| formula | space group | theory | calculated band-gap energy [eV] | measured |
|---|---|---|---|---|
| CuP2 | P2_1/c, #14 | GLLB-SC | 1.5 | band gap = 1.55 eV (optical absorption edge at room temperature) |
| K2HgO2 | I4/mmm, #139 | HSE06@PBE | 3.6 | - |